DFT results

Hf3ZrO8 (space group Amm2, no. 38), -1.6% uniaxial strain along [100] by GGA-PBEsol => volume per atom 10.9 A^3/atom
CdGeI6, sheet, -0.8% biaxial strain in its plane by PBE+rVV10L => calculated E_gap 0.39 eV
Ge2Bi2Se2Te3 (space group Cm) by r2SCAN meta-GGA => calculated E_gap 0.24 eV
MnFeCo3Pd3 (space group P4mm, no. 99), on the lattice of MnFeCo3Ni3 by GGA-PBEsol => average DOS within approximately ±0.2 eV of the Fermi level 1.149 states/eV per atom, near-E_F spin polarization 23.75 %, largest on-site spin moment 2.749 Bohr magnetons
hafnium(IV) silicate (space group Cmmm, no. 65) by B3LYP => calculated minimum direct band gap 3.922 eV
NaLiB2O4 (space group I-4, no. 82), at 4.5 GPa by PET-MAD-S 1.6 (machine-learned potential) => volume per atom 7.6 A^3/atom
tetragonal barium metatitanate, +1% uniaxial strain along [001] by TPSS => calculated E_gap 2.02 eV [experiment: unstrained BaTiO3 (tetragonal, P4mm): band gap 3.3 eV]
W2S3Se (space group P3m1, no. 156), +1% biaxial strain in the (0001) plane by PBE+D3(BJ) => perpendicular strain ε_⊥ along the (0001) normal -0.331 %
rock-salt silver monobromide, at 4 GPa by rSCAN => calculated minimum direct band gap 3.301 eV [experiment: AgBr (phase not stated) at ambient pressure: smallest direct gap 4.44 eV (4.2 K, exciton peak plus binding energy, optical absorption)]
alpha-Al2O3 (space group R-3c), -3.6% biaxial strain in the (0001) plane, other dimensions held by GW (G0W0@PBE) => calculated minimum direct band gap 9.628 eV [experiment: unstrained Al2O3 (R-3c): band gap 9.0 eV]
GaB3N3P (space group Pmm2, no. 25) by GFN1-xTB (tight binding) => lowest optical phonon frequency at Γ (imaginary shown as negative) -214.3 cm^-1
GeSnC2 (space group P-6m2, no. 187) by DFT-LDA => volume per atom 16.2 A^3/atom
Au2Cu (space group P-3m1, no. 164) by r2SCAN+D4 => calculated E_gap 0.00 eV
Mg3Zn5O8 (space group Pm, no. 6) by PBEsol+D3 => calculated E_gap 1.68 eV
Sc4AlN5 (space group Immm), +2.4% biaxial strain in the (010) plane by GGA-PBEsol => largest N–ligand distance in the first coordination shell 2.298 Å, perpendicular strain ε_⊥ along the (010) normal -1.326 %
In2PAs (space group R3m) by GFN1-xTB (tight binding) => bulk modulus B_0 60 GPa
CaZnFe4O8 (space group R3m) by GGA-PBE => average DOS within approximately ±0.4 eV of the Fermi level 0.469 states/eV per atom, near-E_F spin polarization -19.04 %, largest on-site spin moment 3.468 Bohr magnetons
lithium metathioborate (space group R3m, no. 160) by GGA-PBE (remark: without LO-TO splitting) => top zone-centre optical mode 928 cm^-1
SrAl2ZrO6 (space group P4/mmm, no. 123) by DFT-LDA => electron band mass 0.58 m0
Mo4Al2CN (space group P-3m1) by GGA-PBEsol => volume per atom 12.9 A^3/atom
tantalum trialuminide (space group Imm2, no. 44) by EAM (force field) (remark: doubtful: it relaxed to a cell whose proportions differ from the given one's by over 8%) => volume per atom 17.5 A^3/atom [experiment: TaAl3 (I4/mmm): volume 15.75 Å³/atom (293 K, diffraction)]
CaHgH3 (space group R3c, no. 161) by WC => average DOS within approximately ±0.2 eV of the Fermi level 0.184 states/eV per atom
MnCoS (space group P-43m, no. 215) by GGA-PBEsol => magnetic moment 1.17 μB/atom
rhombohedral perovskite BiAlO3 by LDA (VWN) => calculated minimum direct band gap 2.936 eV